First-principles data

Formula  Symmetry  System  Functional  Remark  Result  expt.
W3MoS8  P-6m2  -4.5% biaxial strain in the (0001) plane  GFN1-xTB (tight binding)  -  elastic strain energy 53.84 meV per atom; half-trace of the in-plane stress tensor (compression negative) -12.16 GPa  -
Pt<sub>2</sub>AgZn  Pmmm  biaxially strained by +2% in the (100) plane  PET-MAD-S 1.6 (machine-learned potential)  -  elastic strain energy 8.988 meV per atom; half-trace of the in-plane stress tensor (compression negative) 4.641 GPa  -
AlH3  R-3c  -  DFT (LDA)  -  atomic volume 7.7 Å³ per atom  AlH3 (Pnnm): volume = 9.52 Å³/atom (293 K, diffraction)
AuGaSe<sub>2</sub>  I-42m  -  DFT (LDA)  doubtful: it includes the strain energy of another functional's geometry  formation energy 0.20 eV/atom  -
trigonal Mg<sub>3</sub>As<sub>2</sub>  -  -  DFT-PBEsol  -  crystallographic density D<sub>x</sub> 3.522 g/cm³; mean NN distance 2.665 Å; unit-cell edge length a 4.260 Å; unit cell dimension c 6.683 Å; average distance from the As site to its 7 nearest neighbors 2.753 Å  a = 4.264, c = 6.738 Å (La2O3 type); Mg3As2 (Mn2O3 type, Ia-3): density = 3.148 g/cm³
zinc-blende GaP  F-43m  -  GW (G0W0 from PBEsol)  -  calculated minimum direct band gap 2.377 eV  smallest direct gap = 2.78 eV (E0 end point of the alloy series)
Mg2TeSe  P-6m2  -  DFT-PBE  -  crystallographic density D<sub>x</sub> 4.452 g/cm³; mean NN distance 2.853 Å; unit-cell edge length a 4.051 Å; unit cell dimension c 6.697 Å; average distance from the Mg site to its 8 nearest neighbors 2.995 Å  -
B20 CoGe  P213  -  MS2  -  atomic volume 11.9 Å³ per atom  -
Al2GaInSe6  Cm, #8  -1.2% biaxial strain in the (001) plane  PET-MAD-S 1.6+D3(BJ) (machine-learned potential)  -  elastic strain energy 2.055 meV per atom; half-trace of the in-plane stress tensor (compression negative) -1.023 GPa  -
SnGe<sub>2</sub>Se<sub>3</sub>  P3m1  -  DFT-PBEsol  -  atomic volume 23.2 Å³ per atom  -
TaWN2  Pmm2  +3% biaxial strain in the (100) plane  rev-vdW-DF2  -  density of states N(E) averaged over approximately E<sub>F</sub> ± 0.2 eV 0.418 states/eV per atom; average v<sub>F</sub> 4.720 10⁵ m/s; elastic strain energy 40.50 meV per atom; half-trace of the in-plane stress tensor (compression negative) 19.30 GPa  -
YBiH2O4  Pm  -  DFT-PBEsol  -  formation energy -1.98 eV/atom  -